{"compound": "chalcopyrite ZGP", "method": "revPBE+D3", "volume per atom [A^3/atom]": 19.4, "experiment": "volume 20.05 Å³/atom (diffraction)"}
{"compound": "1T-zirconium(IV) sulfide", "method": "DFT-LDA", "calculated Eg [eV]": 0.47, "experiment": "band gap 1.68 eV (C6, indirect)"}
{"compound": "YCu2", "space_group": "Imma", "method": "rev-vdW-DF2", "aggregate shear modulus [GPa]": 22.6, "effective isotropic Young modulus Y [GPa]": 62.4, "isotropic Poisson ratio ν": 0.380, "C11 [GPa]": 134, "C12 [GPa]": 62.3, "C13 [GPa]": 90.7}
{"compound": "Ba2YCu3O7", "space_group": "Pmmm", "method": "r2SCAN+rVV10", "remark": "without LO-TO splitting", "highest Γ-point phonon frequency [cm-1]": 587}
{"compound": "delafossite CuInO2", "space_group": "R-3m", "method": "r2SCAN+rVV10", "volume per atom [A^3/atom]": 13.5, "experiment": "volume 13.60 Å³/atom (diffraction)"}
{"compound": "MnP-type platinum monogermanide", "method": "SCAN", "volume per atom [A^3/atom]": 16.0, "experiment": "volume 16.08 Å³/atom (diffraction)"}
{"compound": "L12 ZrRh3", "method": "GGA-PBE", "aggregate shear modulus [GPa]": 113, "effective isotropic Young modulus Y [GPa]": 287, "isotropic Poisson ratio ν": 0.275, "C11 [GPa]": 318, "C12 [GPa]": 160, "C13 [GPa]": 160}
{"compound": "Bi7 F11 O5", "space_group": "C2", "method": "PBE0", "remark": "it relaxed far from the starting structure", "unit-cell parameter a [Å]": 13.598, "unit-cell parameter b [Å]": 5.606, "unit-cell edge length c [Å]": 9.194, "beta [°]": 96.02, "experiment": "a = 13.524, b = 5.529, c = 9.189 Å (293 K, powder X-ray diffraction, on the paper's own axes)"}
{"compound": "zinc-blende CdSe", "space_group": "F-43m", "method": "PBE+D3", "bulk modulus B0 [GPa]": 50, "experiment": "CdSe (wurtzite, P63mc): bulk modulus 53 GPa"}
{"compound": "L12 CrPt3", "space_group": "Pm-3m", "method": "MS2", "unit-cell parameter a [Å]": 3.862, "experiment": "a = 3.873 Å (diffraction)"}
{"compound": "B2 cesium bromide", "method": "AM05", "C33 [GPa]": 27.0, "C44 [GPa]": 4.9, "C66 [GPa]": 4.9, "experiment": "C44 7.5 GPa (CsCl type, single crystal, 298 K)"}
{"compound": "K1 O6 Os2", "space_group": "Fd-3m", "method": "HSE06+D3", "spin moment per Os atom [Bohr magnetons]": 1.20}
{"compound": "V", "space_group": "Im-3m", "method": "BLYP", "unit-cell parameter a [Å]": 3.025, "experiment": "a = 3.027 Å (diffraction)"}
{"compound": "zinc cobaltite", "space_group": "Fd-3m", "system": "on the r2SCAN+U structure", "method": "DD-RSH-CAM with spin-orbit coupling", "calculated smallest direct band-gap energy Eg,dir [eV]": 6.11, "experiment": "ZnCo2O4 (Fd-3m): optical gap 2.26 eV (film, optical transmission)"}
{"compound": "nantokite (cuprous chloride)", "method": "GGA-PBEsol", "ε∞": 5.59, "experiment": "electronic permittivity 3.7"}
{"compound": "YIG garnet", "method": "r2SCAN+U", "formation energy from the elements [eV atom⁻¹]": -2.58, "experiment": "formation enthalpy -4980 kJ/mol (cubic garnet, powder, 298 K, oxide melt drop solution calorimetry)"}
{"compound": "calcium metavanadate", "space_group": "C2/m", "method": "AM05", "remark": "it relaxed far from the starting structure", "volume per atom [A^3/atom]": 15.3}
{"compound": "D022 TaPd3", "space_group": "I4/mmm", "method": "r2SCANh", "formation energy from the elements [eV atom⁻¹]": -0.53, "experiment": "formation enthalpy -144.4 kJ/mol (direct synthesis calorimetry at 1473 K)"}
{"compound": "L12 scandium trialuminide", "method": "r²SCAN", "formation energy from the elements [eV atom⁻¹]": -0.49, "experiment": "formation enthalpy -174 kJ/mol (L12 ordered cubic, 300 K)"}
{"compound": "AlB2-type uranium diboride", "method": "r²SCAN", "formation energy from the elements [eV atom⁻¹]": -0.62, "experiment": "formation enthalpy -39.3 kcal/mol (298 K)"}
{"compound": "rock salt magnesium sulphide", "method": "PBE0", "highest Γ-point phonon frequency including LO-TO splitting [cm-1]": 408, "longitudinal optical phonon frequency at the Γ point [cm-1]": 408, "experiment": "zone-centre LO phonon 430 cm⁻¹ (NaCl type)"}
{"compound": "trirutile nickel tantalate", "system": "on the r2SCAN+U structure", "method": "CAM-B3LYP", "calculated smallest direct band-gap energy Eg,dir [eV]": 7.64}
{"compound": "Cd1 Cs1 Te3 Tm1", "space_group": "Cmcm", "method": "GGA-PBEsol", "unit-cell parameter a [Å]": 4.415, "unit-cell parameter b [Å]": 16.795, "unit-cell edge length c [Å]": 11.551, "experiment": "a = 4.457, b = 16.824, c = 11.696 Å (293 K, diffraction, on the paper's own axes)"}
{"compound": "Ba3 Ge1 S5", "space_group": "Pnma", "method": "r2SCAN0", "calculated smallest direct band-gap energy Eg,dir [eV]": 4.32, "experiment": "band gap 3.0 eV (orthorhombic, single crystal)"}
{"compound": "BaV2O6·H2O", "space_group": "P212121", "method": "BEEF-vdW", "unit-cell parameter a [Å]": 7.500, "unit-cell parameter b [Å]": 9.136, "unit-cell edge length c [Å]": 10.323}
{"compound": "FeSi-type RuGe", "method": "DFT-LDA", "calculated Eg [eV]": 0.13, "experiment": "band gap 0.15 eV (B20 cubic, ceramic, electrical resistivity)"}
{"compound": "B2 ScCu", "space_group": "Pm-3m", "method": "HSE06+D3", "formation energy from the elements [eV atom⁻¹]": -0.25}
{"compound": "Mn3Si", "space_group": "Fm-3m", "method": "SCAN", "unit-cell parameter a [Å]": 5.623, "experiment": "a = 5.72 Å (D0_3)"}
{"compound": "barium zinc fluoride", "space_group": "Cmc21", "method": "SCAN", "formation energy from the elements [eV atom⁻¹]": -3.41}
{"compound": "cubic cesium silver indium chloride", "method": "MS2", "formation energy from the elements [eV atom⁻¹]": -1.49}
{"compound": "potassium niobium oxide", "space_group": "Pm-3m", "method": "BEEF-vdW", "formation energy from the elements [eV atom⁻¹]": -2.52, "experiment": "KNbO3 (orthorhombic perovskite, Amm2): formation enthalpy -1336 kJ/mol (powder, 298 K, oxide melt solution calorimetry with thermochemical cycle)"}
{"compound": "CsCl-type cobalt aluminide", "method": "optB88-vdW", "formation energy from the elements [eV atom⁻¹]": -0.61, "experiment": "formation enthalpy -108 kJ/mol, or -0.559 eV/atom"}